DFT results

## Np$_{3}$Se$_{4}$ (space group I$\bar{4}$3d, #220), +2.4% strain applied along the [001] axis
GGA-PBEsol results
V/N: 22.6 A^3/atom
experiment: unstrained Np3Se4 (I-43d): volume 24.56 Å³/atom (diffraction)

## ZrTiSn$_{2}$S$_{8}$ (space group C2/m, #12)
GGA-PBEsol results
V/N: 22.1 A^3/atom

## TaW$_{3}$Ni$_{2}$ (space group Cmmm, #65)
LDA results
V/N: 13.9 A^3/atom

## TiNbMoCu (space group Pmmm), +1.5% biaxial strain in the (001) plane
SevenNet-l3i5 (machine-learned potential) results
V/N: 15.9 A^3/atom

## CsCl-type CuZr
r²SCAN results
V/N: 17.2 A^3/atom

## wurtzstannite copper cadmium germanium sulfide, (010) plane strained biaxially by +0.5%
GGA-PBEsol results
V/N: 19.5 A^3/atom
experiment: unstrained Cu2CdGeS4 (Pmn21): volume 19.85 Å³/atom (diffraction)

## SrLa$_{2}$Ag$_{3}$Au$_{3}$ (space group P$\bar{6}$2m, #189)
PET-OMat-S (machine-learned potential) results
V/N: 25.4 A^3/atom

## V$_{4}$WC$_{4}$N (space group R$\bar{3}$m, #166)
PET-MAD-S 1.6 (machine-learned potential) results
V/N: 9.2 A^3/atom

## Ni2PdCuIn8 (space group P422)
r2SCAN+rVV10 results
V/N: 18.8 A^3/atom

## AlGaP$_{2}$Te$_{4}$Se$_{4}$ (space group P1, #1)
GGA-PBEsol results
V/N: 28.2 A^3/atom

## WAu$_{4}$ (space group I4/m, #87)
GGA-PBEsol results
V/N: 16.8 A^3/atom

## RuCo$_{2}$GeSi$_{2}$ (space group Amm2, #38)
GGA-PBEsol results
V/N: 11.7 A^3/atom